{"formula": "Sb2O3", "sg": "Pccn", "xc": "r2SCAN meta-GGA", "mean atomic volume [Å³/atom]": 17.1, "experimental value": "volume 16.50 Å³/atom (diffraction)"}
{"formula": "Ir2 Si2 Sr1", "sg": "I4/mmm", "xc": "DFT (PBEsol)", "electron-phonon resistivity at 300 K along the direction of highest conductivity [μΩ-cm]": 10.40, "ρ_max/ρ_min over crystal directions": 1.77, "ρph(77 K) from Ziman's resistivity formula [μΩ-cm]": 2.04, "temperature coefficient of the phonon-limited resistivity at 300 K [% per K]": 0.38, "electron momentum relaxation time at 300 K (Drude model) [fs]": 19.2, "PBEsol plasma energy [eV]": 4.17}